Simulation summary

We ran MACE-MPA-0 (machine-learned potential) on HfNb3O8 [R-3m] (remark: without LO-TO splitting) and found that its top zone-centre optical mode is 541 cm-1.
We ran BEEF-vdW on InGaP2 [P3m1] (remark: without LO-TO splitting) and found that its top zone-centre optical mode is 338 cm-1. As measured, InGaP2 (alloy, F-43m) has a highest zone-centre phonon of 372 cm⁻¹ (infrared transmission).
We ran LDA on K3TaSe4 [I-42m] (remark: without LO-TO splitting) and found that its top zone-centre optical mode is 287 cm-1.
We ran SevenNet-l3i5 (machine-learned potential) on Mo3Co3Ru2 [Pmm2] (remark: without LO-TO splitting) and found that its top zone-centre optical mode is 284 cm-1.
We ran PBEsol on V5Cu [P4/mmm] (remark: without LO-TO splitting) and found that its top zone-centre optical mode is 285 cm-1.
We ran PET-OMat-S (machine-learned potential) on Ga5Al2As3Sb4 [R3m] (remark: without LO-TO splitting) and found that its top zone-centre optical mode is 352 cm-1.
We ran PBEsol on YbPd5Al2 [I4/mmm] (remark: without LO-TO splitting) and found that its top zone-centre optical mode is 345 cm-1.
We ran SevenNet-l3i5 (machine-learned potential) on Re5Al [Cmmm] (remark: without LO-TO splitting) and found that its top zone-centre optical mode is 314 cm-1.